Computed values

In2GaSb3 (I-4m2) by PBE (remark: without LO-TO splitting) => highest-frequency Γ mode without LO–TO splitting 197 cm-1
HfTiVN3 (P3m1) by r2SCAN => D(E) averaged from about 0.2 eV below to about 0.2 eV above EF 0.481 states/eV per atom
Li₂TaNbO₆ (R-3), under biaxial strain of -0.8% in the (0001) plane by PBEsol => calculated lowest direct band-gap energy E_dir 3.041 eV
TaNO (C2/m) by MACE-MPA-0 (machine-learned potential) => cell volume per atom 14 Å³/atom; vs measured: volume 13.51 Å³/atom (diffraction)